Computed values

Crystal	Space group	System	Theory	Remark	Result	lab value
TlIn	R-3m	-	PET-OMat-S (machine-learned potential)	-	formation energy 0.00 eV per atom	-
MgSc2O4	Fd-3m	-	GGA-PBEsol	-	volume 11.9 Å³ per atom	-
ZrN	-	(10-10) film, about 8 Å thick, with Hf for the outermost Zr	GGA-PBEsol	-	density of states within about 0.2 eV of the Fermi level 0.377 states/eV per atom	-
Al3Ni2Co (10-10) surface	P-3m1	10.5 Å thick film	GGA-PBEsol	-	density of states within about 0.2 eV of the Fermi level 0.648 states/eV per atom	-
ordered Mg0.75Zn0.25Te0.25Se0.75	Imma	-	PET-OMAD-S (machine-learned potential)	-	volume 21.3 Å³ per atom	-
monoclinic ZrO2 (010) surface	P21/c	7.8 Å thick film	HSE06 hybrid DFT	doubtful: the cell's symmetry or starting geometry may have kept it from a lower structure	theoretical band gap 3.12 eV	bulk ZrO2 (P21/c): band gap = 5.5 eV
NaSc3HgSb2As2	Cmm2	-	vdW-DF-C09	doubtful: the gap is so narrow that the bands may be inverted	electron effective mass 0.14 electron masses	-
Au2Al	-	(001) film, about 9 Å thick, with Hg for the outermost Au	GGA-PBEsol	-	mean distance to the nearest neighbour 2.800 Å; height between the outermost atoms 8.333 Å; distance from a replaced site to the nearest atom of the rest of the film 3.111 Å	-
PbFCl (11-20) surface	P63/mmc	6.4 Å thick film	DFT-LDA	-	electron affinity 3.15 eV	-
ordered Sc0.5In0.5N	R-3m	-	GGA-PBEsol	-	mean electronic relative permittivity 9.342; long-wavelength refractive index (mean over directions) 3.057; birefringence (extraordinary less ordinary index) -0.072	-
SnO2 (0001) surface	P3121	10.4 Å thick film	GGA-PBE	-	surface energy 0.46 J/m²	-
ZrSi2	-	(001)-oriented film, ~9 Å thick, outermost Zr replaced by Hf	GGA-PBEsol	-	density of states within about 0.2 eV of the Fermi level 0.372 states/eV per atom	-
CuPt-ordered In0.5Ga0.5P (11-20) surface	R3m	4.0 Å thick film	r2SCAN meta-GGA	-	mean distance to the nearest neighbour 2.341 Å; distance between the film's outermost nuclei 2.632 Å; shortest distance between two atoms 2.281 Å	-
ZnSe	-	indium atom occupying a zinc lattice site (In_Zn), 1/16 substitution	DFT-LDA	-	largest spin moment on one atom 0.297 μB	-
β-Cu2HgI4	I-42m	(101) surface, 11.1 Å film	GGA-PBE	-	mean distance to the nearest neighbour 2.612 Å; distance between the film's outermost nuclei 10.09 Å; shortest distance between two atoms 2.543 Å	-
AlGaScN3	P3m1	-	GGA-PBE	-	theoretical band gap 1.39 eV	-